compound, symmetry, case, functional, remark, result, measured
BiNbTe4, P21/m, at 2 GPa, PBE+D3(BJ), -, computed band gap 0.00 eV, -
SbSe2Te2V, #10, +1% isotropic strain within the (100) plane, PBEsol, -, lattice constant a 5.943 Å; lattice constant b 3.680 Å; lattice constant c 7.082 Å; density 6.281 g/cm³; mean distance to the nearest neighbour 2.599 Å; shortest distance from Se to its first shell of neighbours 2.461 Å, -
GaInSb2, #156, +3% [1-100] uniaxial strain, PET-OMAD-S (machine-learned potential), without LO-TO splitting, highest zone-center phonon 195 cm-1, -
AsIn5P4, #44, -3% [010] uniaxial strain, PBE+D4, -, "energy relative to the unstrained cell 6.446 meV/atom; uniaxial stress, positive in tension -2.613 GPa", -
smithsonite (CO3Zn), -, -, r2SCAN, doubtful, lattice constant c 14.95 Å; mean distance from the Zn site to its 6 nearest neighbours 2.109 Å, "a = 4.646, c = 15.002 Å (single crystal, single-crystal X-ray diffraction)"
InGaO3, R3c, -, PBE+D3(BJ), -, electron effective mass 0.19 m_e, -
B2 BrRb, -, -, PW91, -, computed smallest direct gap 4.367 eV, BrRb (Fm-3m): band gap = 7.7 eV (single crystal)
C2HfNb, #123, lattice fixed to that of TaNbC2, PET-OMat-S (machine-learned potential), -, elastic constant C44 162.7 GPa; Poisson's ratio (Hill average) 0.237; longitudinal speed of sound in a polycrystal 7.371 km/s; transverse speed of sound in a polycrystal 4.326 km/s; elastic Debye temperature 635.8 K, -
PtCu2Al2, R3m, -, SevenNet-l3i5 (machine-learned potential), -, shear modulus (Hill average) 48.42 GPa; Young's modulus (Hill average) 131.1 GPa; elastic constant C11 218.6 GPa; elastic constant C12 129.8 GPa; elastic constant C13 101.0 GPa; elastic constant C33 244.0 GPa, -
KLaTi2O6, P4/mmm, -, SevenNet-0 (machine-learned potential), -, formation energy -3.09 eV/atom, -
CoNiB2, Pmn21, -, PBE, -, lattice constant a 2.984 Å; lattice constant b 5.432 Å; lattice constant c 3.915 Å; density 7.286 g/cm³; mean distance to the nearest neighbour 1.955 Å; shortest distance from Co to its first shell of neighbours 2.092 Å, -
Ge2Sc2Te5, #164, +1% [1-100] uniaxial strain, PBEsol0, doubtful: it includes the strain energy of another functional's geometry, energy relative to the unstrained cell 1.744 meV/atom, -
GeSSe, -, "sheet, on the lattice of HfSSe", HSE06, -, computed band gap 1.06 eV, -
C4GeSi3, #8, -, r²SCAN+SOC, doubtful: it includes the strain energy of another functional's geometry, formation energy 0.68 eV/atom, -
Nb3TaCo12, R-3m, -, SevenNet-0 (machine-learned potential), -, elastic constant C44 52.90 GPa, -
HfSSe, #160, +2% [1-100] uniaxial strain, PET-MAD-S 1.6 (machine-learned potential), -, "energy relative to the unstrained cell 2.100 meV/atom; uniaxial stress, positive in tension 1.421 GPa", -
Cd5S4Se, #8, "(010) plane strained biaxially by +3%, remaining dimensions unchanged", PBE0@PBE, -, computed band gap 2.19 eV, -
AgRb5Te3, #189, at 1 GPa, MACE-MPA-0 (machine-learned potential), -, volume 45.4 Å³/atom, -
SnSiC2, P-4m2, -, HSE06@PBE, -, computed band gap 1.90 eV, -
N3TaVW, #38, -2.4% [001] uniaxial strain, TPSS, -, density of states within about 0.2 eV of the Fermi level 0.407 states/eV per atom, -
Pu2C3-type C3Y2, -, -, r2SCAN, -, formation energy -0.48 eV/atom, -
CoMg2O4Zn, #99, -, PBEsol, not the ground state, formation energy -1.89 eV/atom, -
Bi3InO4Se2, #38, -, PBEsol, -, lattice constant a 5.398 Å; lattice constant b 5.399 Å; lattice constant c 12.15 Å; density 9.035 g/cm³; mean distance to the nearest neighbour 2.429 Å, -
wurtzite CdS, P63mc, at 3 GPa, PBE, doubtful, static dielectric constant 9.2, "CdS (hexagonal, P63mc) at ambient pressure: static permittivity = 8.9 (single crystal)"
PbSi5C5Sn, P3m1, -, rev-vdW-DF2, -, lattice constant a 3.123 Å; lattice constant c 19.48 Å; density 5.315 g/cm³; mean distance to the nearest neighbour 2.008 Å; shortest distance from Pb to its first shell of neighbours 2.805 Å; longest distance from Pb to its first shell of neighbours 3.123 Å, -
Hg2STe, #160, +0.75% [11-20] uniaxial strain, SevenNet-0 (machine-learned potential), -, "energy relative to the unstrained cell 0.115 meV/atom; uniaxial stress, positive in tension 0.152 GPa", -
Cd5SeTe4, #160, -, PBE, -, lowest optical phonon at the zone centre (negative if imaginary) 19.70 cm⁻¹, -
Cd2SSe, #123, -, PBEsol, without LO-TO splitting, highest zone-center phonon 204 cm-1, -
As4Ga4PSb, #8, -, rSCAN, doubtful: it includes the strain energy of another functional's geometry, formation energy -0.23 eV/atom, -
Si6Ta2V, #69, -, optB86b-vdW, -, volume 14.1 Å³/atom, -
Ge2N4Si, #11, -, PBEsol, -, electron effective mass 0.34 m_e, -
Ga2PSb, P-4m2, +0.5% biaxial strain in the (001) plane, PBEsol, -, strain normal to the (001) plane -0.437 %, -